DFT results

[PBE+D3(BJ)] wurtzite cadmium monosulfide (P6₃mc): elastic stiffness constant C44 = 13.67 GPa, Poisson's ratio (Voigt–Reuss–Hill average) = 0.378, polycrystalline longitudinal sound velocity = 4.103 km s⁻¹, polycrystalline transverse sound velocity = 1.817 km s⁻¹, Debye temperature Θ_D from the average sound velocity = 208.9 K [experiment: C44 = 15 GPa (greenockite, 298 K), Poisson's ratio = 0.38 (hexagonal, 293 K, polycrystal average from single-crystal data), longitudinal speed of sound = 4500 m/s (hexagonal, point group 6mm, single crystal, extensional mode), transverse speed of sound = 1800 m/s (hexagonal, class 6mm, piezoelectrically stiffened shear mode v4D), Debye temperature = 219 K]
[PET-OMAD-S (machine-learned potential)] Ta₂ZrTi₂Si₅ (R3m): elastic stiffness constant C44 = 95.66 GPa
[PET-OMat-S (machine-learned potential)] HgZn₅S₆ (P3m1): elastic stiffness constant C44 = 28.37 GPa, Poisson's ratio (Voigt–Reuss–Hill average) = 0.296, polycrystalline longitudinal sound velocity = 4.747 km s⁻¹, polycrystalline transverse sound velocity = 2.556 km s⁻¹, Debye temperature Θ_D from the average sound velocity = 306.8 K
[GFN1-xTB (tight binding)] Ti4NbN5 (R-3m): elastic stiffness constant C44 = 100.5 GPa
[WC] L12-ordered Au₃Fe (remark: not the ground state): elastic stiffness constant C44 = 12.92 GPa, max. atomic spin moment m_s = 3.175 μB, Poisson's ratio (Voigt–Reuss–Hill average) = 0.474, polycrystalline longitudinal sound velocity = 3.342 km s⁻¹, polycrystalline transverse sound velocity = 0.739 km s⁻¹, Debye temperature Θ_D from the average sound velocity = 99.41 K [experiment: Au3Fe (alloy, Fm-3m): ordered moment = 3 μB (for Fe, SQUID magnetometry)]
[PBE] Cu (Fm-3m): elastic stiffness constant C44 = 86.65 GPa, Poisson's ratio (Voigt–Reuss–Hill average) = 0.337, polycrystalline longitudinal sound velocity = 4.932 km s⁻¹, polycrystalline transverse sound velocity = 2.447 km s⁻¹, Debye temperature Θ_D from the average sound velocity = 358.7 K [experiment: C44 = 75 GPa (single crystal, 300 K), Poisson's ratio = 0.34 (fcc, 293 K), longitudinal speed of sound = 5 km/s (298 K), transverse speed of sound = 2.27 km/s (298 K), Debye temperature = 320 K (fcc, 298 K, calorimetric)]
[r²SCAN] B2 ruthenium monoaluminide (Pm3̄m): elastic stiffness constant C44 = 137.6 GPa, Poisson's ratio (Voigt–Reuss–Hill average) = 0.275, polycrystalline longitudinal sound velocity = 6.914 km s⁻¹, polycrystalline transverse sound velocity = 3.850 km s⁻¹, Debye temperature Θ_D from the average sound velocity = 538.7 K [experiment: Poisson's ratio = 0.28 (polycrystal, experimental column of Table 8)]
[PBE+D3(BJ)] In (I4/mmm): elastic stiffness constant C44 = 12.07 GPa [experiment: C44 = 6.55 GPa (single crystal, 293 K)]
[PET-MAD-S 1.6 (machine-learned potential)] Ru₄GeSi₃ (R3): elastic stiffness constant C44 = 63.64 GPa, Poisson's ratio (Voigt–Reuss–Hill average) = 0.309, polycrystalline longitudinal sound velocity = 5.377 km s⁻¹, polycrystalline transverse sound velocity = 2.827 km s⁻¹, Debye temperature Θ_D from the average sound velocity = 396.1 K
[PET-MAD-S 1.6 (machine-learned potential)] SnSi₅ (P3m1), constrained to the GeSi₅ lattice: elastic stiffness constant C44 = 38.79 GPa, Poisson's ratio (Voigt–Reuss–Hill average) = 0.319, polycrystalline longitudinal sound velocity = 6.950 km s⁻¹, polycrystalline transverse sound velocity = 3.580 km s⁻¹, Debye temperature Θ_D from the average sound velocity = 435.7 K
[PET-MAD-S 1.6+D3(BJ) (machine-learned potential)] Zn₂SeS (P4̄m2): elastic stiffness constant C44 = 44.15 GPa, Poisson's ratio (Voigt–Reuss–Hill average) = 0.302, polycrystalline longitudinal sound velocity = 4.837 km s⁻¹, polycrystalline transverse sound velocity = 2.578 km s⁻¹, Debye temperature Θ_D from the average sound velocity = 311.8 K
[MACE-MPA-0 (machine-learned potential)] NbTaNa₂O₆ (R3): elastic stiffness constant C44 = 47.40 GPa, Poisson's ratio (Voigt–Reuss–Hill average) = 0.278, polycrystalline longitudinal sound velocity = 5.805 km s⁻¹, polycrystalline transverse sound velocity = 3.219 km s⁻¹, Debye temperature Θ_D from the average sound velocity = 461.1 K
[Tersoff (force field)] carbon (C) (R3̄): elastic stiffness constant C44 = 249.8 GPa, Poisson's ratio (Voigt–Reuss–Hill average) = 0.177, Vickers hardness (empirical model) = 52.15 GPa, polycrystalline longitudinal sound velocity = 15.71 km s⁻¹, polycrystalline transverse sound velocity = 9.844 km s⁻¹, Debye temperature Θ_D from the average sound velocity = 1818 K [experiment: C (cubic, Fd-3m): transverse speed of sound = 12.31 km/s (298 K, quasi-isotropic); C (diamond, Fd-3m): Poisson's ratio = 0.07 (indenter), Knoop hardness = 7000 kgf/mm² (298 K), longitudinal speed of sound = 18000 m/s, or 18 km/s (average value), Debye temperature = 2200 K (approximate)]
[PBEsol] fcc titanium: elastic stiffness constant C44 = 58.44 GPa, Poisson's ratio (Voigt–Reuss–Hill average) = 0.363, polycrystalline longitudinal sound velocity = 5.884 km s⁻¹, polycrystalline transverse sound velocity = 2.732 km s⁻¹, Debye temperature Θ_D from the average sound velocity = 357.9 K [experiment: Ti (P63/mmc): longitudinal speed of sound = 5.99 km/s (298 K); Ti (hcp, P63/mmc): Poisson's ratio = 0.34, Debye temperature = 420 K (determined near 4 K); Ti (phase not stated): transverse speed of sound = 3125 m/s (polycrystal, 293 K, isotropic, unbounded solid)]
[MACE-MPA-0 (machine-learned potential)] Zr₃C (R3̄c): elastic stiffness constant C44 = 43.89 GPa
[PET-OMat-S (machine-learned potential)] VGeO₄ (I4₁md): elastic stiffness constant C44 = 124.8 GPa, Poisson's ratio (Voigt–Reuss–Hill average) = 0.272, polycrystalline longitudinal sound velocity = 8.528 km s⁻¹, polycrystalline transverse sound velocity = 4.772 km s⁻¹, Debye temperature Θ_D from the average sound velocity = 733.8 K